Simulation summary

r²SCAN run on monoclinic GeO4Si (0 0 1) (C2, #5), d_slab = 19.0 Å finished: theoretical E_gap = 3.7 eV
HSE06@PBE run on orthorhombic Au2CsRbSe2 (0 1 0) (Amm2, #38), d_slab = 14.3 Å finished: theoretical direct band gap = 2.483 eV
GGA-PBE run on monoclinic Co2Ge3PdPtSi (Pm, #6) finished: density of states within about 0.4 eV of the Fermi energy = 0.358 states/eV per atom, ΔE_mix vs. Pm PtPdCo2Si4 and Pm PtPdCo2Ge4 = 8.092 meV per atom
MACE-MPA-0 (machine-learned potential) run on orthorhombic Ag2O2Pd (Immm, #71) (remark: doubtful: it relaxed to a cell whose proportions differ from the given one's by over 8%) finished: formation energy from the elements = -0.3 eV per atom
r²SCAN run on IrWO5 (Amm2), (110) surface, 4.1 Å film (remark: doubtful: it includes the strain energy of another functional's geometry) finished: surface energy γ = 1.0 J m-2
PBEsol+U run on trigonal Li2MnO2 (0001) (P-3m1, #164), d_slab = 15.7 Å finished: electron affinity (EA) = 0.5 eV
r²SCAN run on rhombohedral AlO3Sc (11-20) (R3c, #161), d_slab = 7.6 Å finished: theoretical direct band gap = 4.273 eV
revTPSS run on tetragonal S2Si, neutral S vacancy (V_{S}), supercell size: 24 atoms, chemical potential limit: Si-rich (remark: doubtful: it includes the strain energy of another functional's geometry) finished: E_form = 1.3 eV
HSE06@PBE run on trigonal Al2AsP (11-20) (P3m1, #156), d_slab = 4.0 Å finished: electron affinity (EA) = 3.4 eV
HSE run on monoclinic N2OTi2 (Cc, #9) finished: theoretical largest energy gap near the Fermi level = 2.467 eV, theoretical ε(lowest unoccupied) − ε(highest occupied) = 2.467 eV
GGA-PBEsol run on orthorhombic Co2Fe3Pt (Cmmm, #65) finished: density of states within about 0.4 eV of the Fermi energy = 1.157 states/eV per atom, spin polarization ratio near the Fermi energy = -33.02 %, largest on-site spin moment = 2.557 Bohr magnetons
GGA-PBEsol run on tetragonal AlInSb2 (P-4m2, #115), neutral In on the Sb site (In_{Sb}), calculated in a cell of 32 atoms finished: mean outward relaxation of the nearest neighbours around the defect = -0.037 Å, maximum change in position of a host atom = 0.222 Å
GGA-PBEsol run on orthorhombic InO3Sc (Pna2_1, #33) (remark: doubtful) finished: hole effective mass (harmonic mean over directions) = 2.041 mₑ
GGA-PBEsol run on TaNb2N3 (R32), (10-10) surface, 8.8 Å film finished: workfunction = 4.2 eV
HSE run on CsCl-type BrRb (1 1 0), d_slab = 11.5 Å finished: theoretical E_gap = 4.7 eV [measured: bulk BrRb (Fm-3m): optical gap = 6.6 eV (lowest absorption peak)]
GGA-PBE run on tetragonal O4TaY (1 0 0) (I-4m2, #119), d_slab = 6.0 Å finished: surface energy γ = 0.8 J m-2
r²SCAN run on trigonal GeSn (P-3m1, #164), Sb dopant on a Ge site (Sb_{Ge}), substituted fraction x = 1/18 finished: lattice parameter a = 4.351 Å, c lattice constant = 7.204 Å, mean distance between the dopant and its 4 nearest neighbours = 2.803 Å, relative variation of the volume per atom = 1.811 %
PET-MAD-S 1.6 (machine-learned potential) run on monoclinic Hg2Te3Zn (C2, #5), neutral Zn on the Te site (Zn_{Te}) (4-fold site), 24-atom supercell, -2% in-plane biaxial strain, (100)-oriented in the ordered crystal's frame, pure-element reservoirs finished: E_form = 1.4 eV
GGA-PBEsol run on Fe2Co2PtNi (P4/mmm), (110) surface, 4.1 Å film (remark: doubtful: it includes the strain energy of another functional's geometry) finished: surface energy γ = 2.5 J m-2
r²SCAN run on Pt3Ni5Si4 (P3m1) (remark: doubtful: it includes the strain energy of another functional's geometry) finished: formation energy from the elements = -0.5 eV per atom
HSE run on cubic Si2Sr, Pb dopant on a Si site (Pb_{Si}), substituted fraction x = 1/16 finished: theoretical ε(lowest unoccupied) − ε(highest occupied) = 0.117 eV
GGA-PBE run on ScTiFe2O6 (R3) (remark: not the ground state) finished: largest on-site spin moment = 3.847 Bohr magnetons, ΔE_mix vs. R32 TiFeO3 and R32 ScFeO3 = -31.83 meV per atom
WC run on trigonal BiCu3Sn2 (P-3m1, #164), As dopant on a Sn site (As_{Sn}) (site 1 of 2), dopant: As, 25% finished: density of states within about 0.4 eV of the Fermi energy = 0.399 states/eV per atom
GGA-PBE run on monoclinic Ge4S2SeTe (0 1 0) (Cm, #8), d_slab = 5.9 Å finished: theoretical E_gap = 0.6 eV
GGA-PBEsol run on hexagonal C2NbTa (11-20) (P-6m2, #187), d_slab = 7.4 Å finished: surface energy γ = 2.5 J m-2
optB86b-vdW run on orthorhombic SSeTe4Y4 (Imm2, #44) finished: mean atomic volume = 34 Å³/atom
TPSS run on tetragonal NNb (1 1 0) (I4_1md, #109), d_slab = 7.2 Å (remark: doubtful: it includes the strain energy of another functional's geometry) finished: surface energy γ = 3.0 J m-2
GGA-PBE run on HfTiN2 (P4/nmm) finished: bulk modulus = 257 GPa
vdW-DF run on tetragonal InN4Sc3 (P4/mmm, #123), neutral N vacancy (V_{N}) (next to 6 Sc), 32-atom supercell, referenced to the pure elements (remark: doubtful: it includes the strain energy of another functional's geometry) finished: E_form = 4.4 eV
PW91 run on tetragonal Au2LaSi2 (1 0 0) (I4/mmm, #139), d_slab = 8.8 Å (remark: doubtful: it includes the strain energy of another functional's geometry) finished: surface energy γ = 1.1 J m-2
r²SCAN run on cubic C4Hf3Ti (Pm-3m, #221), N dopant on a C site (N_{C}) (next to 4 Hf and 2 Ti), substituted fraction x = 1/16 finished: density of states within about 0.4 eV of the Fermi energy = 0.137 states/eV per atom
HSE run on CsGaS2-mC16, neutral Cs vacancy (V_{Cs}), calculated in a cell of 32 atoms (remark: doubtful: the k-mesh, or the interpolation on it, may be too coarse) finished: theoretical largest energy gap near the Fermi level = 4.072 eV